Calculations on Co1 Cu1 [Cm, no. 8] with SevenNet-l3i5 (machine-learned potential) yield a mean atomic volume of 11.5 Å³/atom.

Calculations on Br1 Hg1 P1 Sr1 [Pmm2, no. 25] with MACE-MPA-0+D3(BJ) (machine-learned potential) yield a mean atomic volume of 30.5 Å³/atom.

Experiment gives unstrained MoCo2B4 (Immm) a volume of 8.34 Å³/atom (diffraction). Calculations on MoCo2B4 [Immm] (-3% uniaxial strain along [001]) with r2SCAN yield a mean atomic volume of 8.0 Å³/atom.

Experimentally, Se (P3221) at ambient pressure has a volume of 27.10 Å³/atom (diffraction). With PBE+D3(BJ), we obtain for Se [P3_121, no. 152] (at a pressure of 1 GPa) a mean atomic volume of 23.3 Å³/atom.

With PET-MAD-S 1.6 (machine-learned potential), we obtain for HfZr2TiO8 [Cm] (at 4 GPa) a mean atomic volume of 13.3 Å³/atom.

With LDA, we obtain for ordered In1.5Al0.5O3 [R3, no. 146] ((10-10) biaxial strain, ε = +2%) a mean atomic volume of 11.5 Å³/atom.

Calculations on C2 Hf1 W1 [R-3m, no. 166] with PET-OMat-S (machine-learned potential) yield a mean atomic volume of 11.4 Å³/atom.

In experiments on NaBF4 (Cmcm), the volume is 12.11 Å³/atom (diffraction). With SevenNet-0+D3(BJ) (machine-learned potential), we obtain for ferruccite (NaBF4) [Cmcm, no. 63] a mean atomic volume of 12.0 Å³/atom.

Calculations on N7 Sc6 Y1 [C2/m, no. 12] ((010) biaxial strain, ε = -2%) with PBEsol yield a mean atomic volume of 11.3 Å³/atom.

Calculations on HfTi3O8 [P2/m] with PET-MAD-S 1.6 (machine-learned potential) yield a mean atomic volume of 10.9 Å³/atom.

With SevenNet-0 (machine-learned potential), we obtain for Fe1 Ni9 Pt2 [Cmmm, no. 65] a mean atomic volume of 11.7 Å³/atom.

Calculations on TaNb3VN5 [Cm] with r2SCAN yield a mean atomic volume of 10.4 Å³/atom.